DFT results

Calculations on Co2N in Pnnm with r2SCAN yield an elastic constant C<sub>11</sub> of 284 GPa, an elastic constant C<sub>12</sub> of 163 GPa, an elastic constant C<sub>13</sub> of 139 GPa, an elastic constant C<sub>22</sub> of 313 GPa, an elastic constant C<sub>23</sub> of 139 GPa and an elastic constant C<sub>33</sub> of 314 GPa.
Calculations on Tl<sub>2</sub>Sr<sub>3</sub>Br<sub>8</sub> in C2/m, no. 12 with r2SCAN shifted to the HSE06 gap + SOC yield a refractive index at 589 nm normal to the ab plane of 1.83, a refractive index for 589 nm light polarised parallel to the b-axis of 1.84 and a RI at 589 nm (along a) of 1.85.
Calculations on RbLuMnTe<sub>3</sub> in Cmcm, no. 63 with r2SCAN+rVV10 yield a distance between the nearest manganese and tellurium atoms of 2.68 Å, a distance between the nearest lutetium and tellurium atoms of 3.04 Å and a distance between the nearest rubidium and tellurium atoms of 3.65 Å.
With r2SCAN+rVV10, we obtain for MgGa<sub>2</sub>TeSe<sub>6</sub> in C2/c, no. 15 an energy spacing of the two uppermost valence bands of 0.06 eV.
Calculations on SrCa<sub>2</sub>LaPt in P4/mmm, no. 123 with r2SCAN yield a resistivity × MFP, worst axis of 39.3 ×10⁻¹⁶ Ω m².
With r2SCAN+rVV10, we obtain for La<sub>6</sub>CoBr<sub>10</sub> in P-1, no. 2 a mean atomic volume of 32.3 Å^3/atom.
With r2SCAN + SOC, we obtain for NaTl<sub>3</sub>(SeO<sub>3</sub>)<sub>2</sub> in P-3m1, no. 164 a SOC-induced valence-band spin splitting of 0.00 meV, a valence-band spin-splitting coefficient α of 0.00 eV Å, a magnitude of the conduction-band spin splitting of 0.00 meV and a coefficient α of the linear-in-k spin splitting in the conduction band of 0.00 eV Å.
With r2SCAN, we obtain for La3Zn3Al2 in Cmcm a PDOS(E<sub>F</sub>) of lanthanum 5d orbitals per eV per atom of La of 0.95, a PDOS(E<sub>F</sub>) of lanthanum 4f orbitals per eV per atom of La of 0.099, a PDOS(E<sub>F</sub>) of zinc 3d orbitals per eV per atom of Zn of 0.012 and a PDOS(E<sub>F</sub>) of aluminum 3p orbitals per eV per atom of Al of 0.39.
Calculations on LaRhGeN in P4/nmm, no. 129 with r2SCAN yield an ω<sub>p</sub> of 3.59 eV, a root-mean-square Fermi velocity of 5.05 ×10⁵ m/s, a product of resistivity and mean free path of 19.8 ×10⁻¹⁶ Ω m², a lowest plasma frequency ω<sub>p</sub> of 3.55 eV, a maximum plasma energy ħω_p of 3.65 eV and a product of resistivity and electron mean free path along the most favourable axis of 19.7 ×10⁻¹⁶ Ω m².
With r2SCAN+U, we obtain for RbFe(SO4)2 in P-3 an in-plane electron effective mass m*<sub>ab</sub> of 7.2 m0.
Calculations on Ca3Pt7Au2 in R-3m with r2SCAN yield a theoretical electronic band gap of 0.00 eV.
With r2SCAN, we obtain for Pt<sub>4</sub>AuIn in P2<sub>1</sub>/m, no. 11 a volume-normalized absorption cross section of a small nanosphere in water (400–700 nm) of 18 μm²/μm³ and a volume-normalized absorption cross section of a small nanosphere in water (700–1350 nm) of 4.0 μm²/μm³.
With r2SCAN, we obtain for LaPdGe<sub>3</sub> in I4mm, no. 107 a ΔH<sub>f</sub> of -0.71 eV/atom.
Calculations on Sc<sub>2</sub>MnFe<sub>3</sub> in P6<sub>3</sub>/mmc, no. 194 with r2SCAN yield a theoretical electronic band gap of 0.00 eV.
With r2SCAN, we obtain for MgRh<sub>2</sub>As in P4/mmm, no. 123 a free-carrier plasma energy without interband screening of 5.82 eV, a minimum principal-axis bare plasma energy ħω_p,min of 4.99 eV, a lowest plasmon energy of 10.88 eV, an absorptance averaged over the solar spectrum in the opaque limit of 40 %, a light transmittance τ<sub>v</sub> of a 10 nm layer of 20 % and a hyperbolic bandwidth of 0.00 eV.
Calculations on Ca<sub>3</sub>Ni<sub>3</sub>Zn in Cmcm, no. 63 with r2SCAN (remark: metallic, and in good metals electrons carry most of the heat) yield a Pugh ratio (K/G) of 2.12, a longitudinal sound velocity of 4.73 km s⁻¹, a speed of sound (transverse waves) of 2.54 km s⁻¹, an average sound speed v<sub>avg</sub> of 2.84 km s⁻¹, a θ<sub>Debye</sub> of 313 K and a minimum lattice thermal conductivity of 0.75 W m⁻¹ K⁻¹.
With r2SCAN, we obtain for MnAu<sub>6</sub>Sn in C2/m, no. 12 a mean atomic volume of 18.0 Å^3/atom.
With r2SCAN shifted to the HSE06 gap + SOC, we obtain for FrBi(CO<sub>3</sub>)<sub>2</sub> in C2/c, no. 15 a threshold energy for direct absorption of 1 per micrometer of 4.94 eV, a theoretical absorption edge offset above E<sub>g</sub> of 0.04 eV, a threshold energy for direct absorption of 10 per micrometer of 5.01 eV, a coefficient of direct absorption for 589 nm light of 0.00 per μm and an ideal solar cell efficiency η (thickness L = 0.5 μm, direct absorption) of 0.0 %.
With r2SCAN+rVV10, we obtain for Sr<sub>4</sub>BiAsN in Cmcm, no. 63 a mean atomic volume of 29.9 Å^3/atom.
Calculations on ScNb<sub>2</sub>C<sub>3</sub> in Pnma, no. 62 with r2SCAN yield an ε″ (interband, 3 eV) of 15 and an ε″ (interband, 5 eV) of 11.
Calculations on Mg<sub>2</sub>Ni<sub>3</sub>Sn<sub>3</sub> in P6<sub>3</sub>/mcm, no. 193 with r2SCAN yield a density of states at the Fermi level of 0.40 per eV per atom.
Calculations on C<sub>18</sub>H<sub>14</sub>Cl<sub>2</sub>CoN<sub>2</sub> in P2/c, no. 13 with r2SCAN+rVV10 yield a modulus of the cobalt nuclear quadrupole coupling e²Qq/h of 44.9 MHz, a highest NQR transition frequency for Co of 8.61 MHz, a principal EFG component V<sub>zz</sub> at the Cl site of 9.38 ×10²¹ V/m², an electric field gradient asymmetry η at the chlorine nucleus of 0.10, a modulus of the chlorine nuclear quadrupole coupling e²Qq/h of 18.5 MHz and a highest NQR transition frequency for Cl of 9.28 MHz.
Calculations on Sr3Ga2 in C2/c with r2SCAN yield a modulus of elasticity in shear of 12.9 GPa, a Young's modulus (Y) of 33.5 GPa, a Poisson's coefficient ν of 0.30, a density of 4.10 g/cm3, a hydrostatic bulk modulus of 27.0 GPa and a universal anisotropy index A^U of 4.4.
Experimentally, Sr2SnO4 (Cmce) has an optical gap of 4.6 eV (roughly, at an unstated temperature, by optical absorption). Calculations on Sr<sub>2</sub>SnO<sub>4</sub> in Pbam, no. 55 with HSE06 yield a theoretical minimum vertical gap between the valence and conduction bands of 4.21 eV, a theoretical energy gap including spin-orbit interaction of 4.12 eV and a theoretical smallest direct gap including spin–orbit coupling (SOC) of 4.20 eV.
With r2SCAN, we obtain for Fe<sub>3</sub>NiAl<sub>4</sub> in P4/mmm, no. 123 a position of the reflectivity dip of 460 nm and a reflectivity at the dip of 46 %.
Calculations on LiPa<sub>2</sub>O<sub>5</sub> in C2/c, no. 15 with r2SCAN yield a density of states at the Fermi level of 0.26 per eV per atom.
Calculations on InGeWO<sub>6</sub> in P4<sub>2</sub>nm, no. 102 with r2SCAN+U yield a mean Bader atomic volume of indium of 11.1 Å^3, a mean Bader atomic volume of germanium of 6.3 Å^3, a mean Bader atomic volume of tungsten of 9.8 Å^3 and a mean Bader atomic volume of oxygen of 12.1 Å^3.
Calculations on CeAgBiS4 in Imma with r2SCAN+rVV10 yield a mean atomic volume of 26.0 Å^3/atom.
With r2SCAN, we obtain for K<sub>2</sub>SnO<sub>3</sub> in Pnma, no. 62 a mean Bader atomic volume of potassium of 19.7 Å^3, a mean Bader atomic volume of tin of 12.4 Å^3 and a mean Bader atomic volume of oxygen of 17.6 Å^3.
Calculations on HgSnPo in P4/nmm, no. 129 with r2SCAN+rVV10 yield an average Bader charge of Hg of -0.06 e, an average Bader charge of Sn of 0.52 e and an average Bader charge of Po of -0.46 e.
Calculations on CeU<sub>2</sub>O<sub>6</sub> in Immm, no. 71 with HSE06 yield a max abs(m) in U atomic spheres of 1.67 Bohr magnetons and a max abs(m) in Ce atomic spheres of 0.13 Bohr magnetons.
Calculations on Sc<sub>3</sub>Ir<sub>4</sub>Ga in R-3m, no. 166 with r2SCAN yield a reflectivity (450 nm) of 40 %, a reflectivity (550 nm) of 50 %, a reflectivity (633 nm) of 55 % and a reflectivity (650 nm) of 55 %.